Calculated properties

## tetragonal ordered Mg0.25Cd0.5Zn0.25Se [I-4], +1.2% equibiaxial strain in (001)
PET-OMat-S (machine-learned potential) results
V/N: 27.7 Å³ per atom

## Al3PAsSb [P3m1]
DFT (LDA) results
V/N: 23.7 Å³ per atom

## InAl2BSb4 [P3m1]
PET-MAD-S 1.6 (machine-learned potential) results
lowest optical-branch frequency at the BZ center (negative for an imaginary mode): 32.27 1/cm

## trigonal Au2AgSn2 [P3m1]
DFT-PBEsol results
crystal density: 11.29 g/cm^3
mean distance to the closest neighbouring atom: 2.791 Å
unit cell dimension a: 4.514 Å
lattice parameter c: 6.164 Å
avg. NN distance at the Au site (11 neighbors): 3.053 Å

## Ta5N6 [P63/mcm], +1% uniaxial strain along [11-20], other dimensions held
DFT-PBE results
theoretical bandgap: 0.00 eV

## Ru2Co2NiSi10 [Cm], +2% biaxial strain in the (001) plane
DFT-PBEsol results
electronic DOS in a window of about ±0.4 eV centered on the Fermi energy: 0.378 states/eV per atom
energy relative to the unstrained structure: 5.098 meV atom⁻¹
mean in-plane stress σ∥ (positive = tensile): 2.912 GPa

## trigonal HgPbSe2 [P3m1]
RPBE results
remark: without LO-TO splitting
maximum zone-center phonon frequency (no LO-TO splitting): 146 1/cm

## monoclinic CdSiO3 [C2/c], at p = 2 GPa
MACE-MPA-0 (machine-learned potential) results
V/N: 12.8 Å³ per atom
experiment: CdSiO3 (P21/c) at ambient pressure: volume 12.62 Å³/atom (293 K, diffraction)

## monoclinic ordered Mg0.5Hg0.5Se0.75Te0.25 [Pm]
HSEsol results
theoretical lowest direct band-gap energy E_dir: 0.909 eV

## tetragonal MgLa2Ni2 [P4/mbm], -1% equibiaxial strain in (001)
DFT-PBEsol results
unit cell dimension a: 7.415 Å
lattice parameter c: 3.906 Å
crystal density: 6.487 g/cm^3
mean distance to the closest neighbouring atom: 2.778 Å
d_min(La–first shell): 2.913 Å
d_max from La to its first coordination shell: 2.949 Å
experiment: unstrained MgLa2Ni2 (Mo2FeB2 type, P4/mbm): a = 7.645 Å

## rhombohedral AlB4N5 [R3m]
PET-MAD-S 1.6 (machine-learned potential) results
remark: without LO-TO splitting
maximum zone-center phonon frequency (no LO-TO splitting): 1248 1/cm

## tetragonal GeSe2 [I-42d]
DFT-PBEsol results
V/N: 26.6 Å³ per atom